Simulation summary

formula & space group & functional & incompressibility [GPa] & lab value \\
\hline
AlIn₂As₃ & I4̄m2 & r2SCAN+rVV10 & 66 & - \\
CdHPO₃ & R3̄ & r2SCAN & 67 & - \\
FeNiCuF₆ & P4₂nm & r2SCAN+U & 120 & - \\
AgAu8Zn2 & C2/m & r2SCAN & 138 & - \\
RhFe₂Sr₃O₉ & P4/mmm & r2SCAN+U & 163 & - \\
MnBa₂SbO₆ & I4/mmm & r2SCAN+U & 134 & - \\
RuPd2Pt & P4mm & r2SCAN & 235 & - \\
GdV2O4 & C2 & r2SCAN+U & 174 & - \\
BaIrSbO6 & P312 & r2SCAN & 96 & - \\
W₄InSe₈ & F4̄3m & r2SCAN & 86 & - \\
TaN & P-62m & r2SCAN & 327 & bulk modulus = 288 GPa (powder, synchrotron X-ray diffraction in a diamond anvil cell) \\
PtCoSi & F4̄3m & r2SCAN & 168 & - \\